GGA-PBE run on cubic WFe22B6 (F-43m) finished: cell parameter a = 10.59 angstrom
SevenNet-l3i5 (machine-learned potential) run on Sn2GeSiO8 (Pm), +3% biaxial strain in the (001) plane, other dimensions held finished: energy relative to the unstrained structure = 26.94 meV per atom, avg. in-plane stress (+ = tension) = 12.66 GPa
GGA-PBEsol run on orthorhombic SnGeN2 (Ima2) finished: volume = 13.8 Å^3/atom
GGA-PBE run on rhombohedral Sc2InAl2N5 (R-3m) finished: harmonic average of the effective mass of holes over crystal directions = 0.653 m0
GW (G0W0@PBE) run on zinc-blende ZnS (F-43m), +1.5% uniaxial strain along [111] finished: calculated E_gap = 3.25 eV [expt.: unstrained ZnS (zincblende, F-43m): band gap 3.8 eV (direct)]
GGA-PBEsol run on rhombohedral LaAlO3, +3% axial strain in the [0001] direction finished: energy relative to the unstrained structure = 10.31 meV per atom, uniaxial stress (tension positive) = 10.29 GPa
GGA-PBEsol run on CoTiO2Br2, 2D sheet, +2% in-plane uniaxial strain perpendicular to the shortest lattice vector finished: magnetization M = 0.49 μB/atom
GGA-PBE run on orthorhombic Hf2ZrNbO8 (Pmm2), +0.8% (001) biaxial strain (remark: doubtful) finished: near-Fermi-level density of states (DOS, window half-width ≈ 0.4 eV) = 0.304 states/eV per atom
GGA-PBEsol run on monoclinic SiO2 (C2) finished: conduction-band effective mass = 0.54 m0 [expt.: SiO2 (amorphous): electron mass 0.5 m_e (film, tunnelling effective mass, thermally grown thin oxide, Fowler-Nordheim tunnelling)]
LDA (VWN) run on monoclinic ZrTiGe2Si2 (C2) finished: near-Fermi-level density of states (DOS, window half-width ≈ 0.2 eV) = 0.365 states/eV per atom
rev-vdW-DF2 run on tetragonal MgPb3O4 (I4mm), +2.25% biaxial strain parallel to (001), zero out-of-plane strain finished: energy relative to the unstrained structure = 7.726 meV per atom, avg. in-plane stress (+ = tension) = 2.955 GPa
DFT-LDA run on rhombohedral Fe2Ag4GaSi (R-3m) finished: magnetization M = 0.77 μB/atom
rev-vdW-DF2 run on trigonal Pt5SSe6Te3 (P3m1), +1% biaxial strain parallel to (0001), zero out-of-plane strain finished: near-Fermi-level density of states (DOS, window half-width ≈ 0.4 eV) = 0.364 states/eV per atom, energy relative to the unstrained structure = 2.825 meV per atom, avg. in-plane stress (+ = tension) = 2.127 GPa
optB86b-vdW run on orthorhombic HfVTi2O8 (Cmm2) finished: magnetization M = 0.08 μB/atom
DFT-LDA run on Fe4C (Pm-3m), spins ferromagnetic finished: highest spin magnetic moment among all atomic sites = 2.665 μ_B
DFT-LDA run on orthorhombic K2NiAs2 (Cmcm), +2.4% (100) biaxial strain finished: cell parameter a = 6.317 angstrom, unit-cell parameter b = 13.85 angstrom, lattice parameter c = 5.749 angstrom, mass per unit volume = 3.786 g cm⁻³, ⟨dNN⟩ = 2.685 angstrom, shortest K–X distance (X in the first shell) = 3.186 angstrom [expt.: K2NiAs2 (Cmcm): a = 6.606, b = 13.867, c = 5.745 Å (diffraction, on the paper's own axes)]
HSE06@PBE run on orthorhombic GeSi2O6 (C222) finished: calculated E_gap = 6.57 eV
PET-OMat-S (machine-learned potential) run on hexagonal NbCr4MoC6 (P-6m2) (remark: without LO-TO splitting) finished: top zone-centre optical mode = 727 cm⁻¹
GGA-PBE run on AlBP2 (R3m) finished: cell parameter a = 3.537 angstrom, lattice parameter c = 17.93 angstrom, mass per unit volume = 2.557 g cm⁻³, ⟨dNN⟩ = 2.090 angstrom
GFN1-xTB (tight binding) run on hexagonal BN (P-6m2), ε = +3% along [11-20], all other strain components zero finished: lowest zone-center optical phonon frequency (negative if imaginary) = 11.26 cm⁻¹
GGA-PBEsol run on SnO, sheet finished: EA = 2.52 eV
GGA-PBEsol run on rhombohedral LaYAl2O6 (R32), -3% (10-10) biaxial strain finished: avg. in-plane stress (+ = tension) = -13.43 GPa
r²SCAN run on trigonal HgZn3Te4 (P3m1) (remark: without LO-TO splitting) finished: top zone-centre optical mode = 190 cm⁻¹
GGA-PBE run on rhombohedral AgGaTe2 (R3m) finished: volume = 32.3 Å^3/atom [expt.: AgGaTe2 (I-42d): volume 29.51 Å³/atom (diffraction)]
GGA-PBEsol run on epsilon-TiH2 (I4/mmm) (remark: without LO-TO splitting) finished: top zone-centre optical mode = 1375 cm⁻¹
PET-OMAD-S (machine-learned potential) run on ZrWSi2 (Pmmm) finished: formation energy from the elements = -0.22 eV atom⁻¹
GGA-PBEsol run on Pb2Sn2I7Br, sheet (remark: doubtful) finished: E_vac − E_VBM = 6.03 eV
RPBE run on hexagonal TaC (P63/mmc) (remark: doubtful) finished: Fermi velocity averaged over the Fermi surface = 6.016 10⁵ m/s
PET-MAD-S 1.6 (machine-learned potential) run on ZnO (P6422) finished: lowest zone-center optical phonon frequency (negative if imaginary) = -26.89 cm⁻¹
PBE+D3(BJ) run on trigonal MgCdZnO3 (P3m1) (remark: doubtful: it includes the strain energy of another functional's geometry) finished: formation energy from the elements = -1.69 eV atom⁻¹
DFT-LDA run on cubic AlSb (F-43m) finished: calculated minimum direct band gap = 1.074 eV [expt.: smallest direct gap 2.27 eV (300 K)]
PW91 run on GeSe2, 2D sheet finished: calculated E_gap = 0.00 eV